Within DFT-PBEsol, B2 AgLa (remark: without LO-TO splitting) is found to have an ω_max(Γ) of 103 1/cm. InGaAl2N4 (I-4) (-2.4% uniaxial strain along [100]) was studied in r2SCAN+D3(BJ)-ATM (remark: without LO-TO splitting), where its ω_max(Γ) equals 731 1/cm. NiP (P63/mmc) was studied in DFT-PBE (remark: without LO-TO splitting), where its ω_max(Γ) equals 316 1/cm. SrBi2SnO6 (No. 155) was studied in MACE-MPA-0 (machine-learned potential) (remark: without LO-TO splitting), where its ω_max(Γ) equals 562 1/cm. Pb3SSe2 (P-3m1) was studied in DFT (LDA) (remark: without LO-TO splitting), where its ω_max(Γ) equals 206 1/cm. Within r2SCAN+D3(BJ), CdS (P63mc) (remark: without LO-TO splitting) is found to have an ω_max(Γ) of 302 1/cm. Experimentally, CdS (F-43m) has a highest zone-centre phonon of 246 cm⁻¹ (film, 4.1 nm, 100 K, in situ resonant Raman). GeP2Se4 (No. 119) was studied in MACE-MPA-0 (machine-learned potential) (remark: without LO-TO splitting), where its ω_max(Γ) equals 211 1/cm. graphite (C) (P63/mmc) (-0.5% biaxial strain in the (0001) plane) was studied in r2SCAN+rVV10 (remark: without LO-TO splitting), where its ω_max(Γ) equals 1631 1/cm. In the lab, unstrained C (P63/mmc) shows a highest zone-centre phonon of 1338 cm⁻¹ (polycrystal, UV Raman).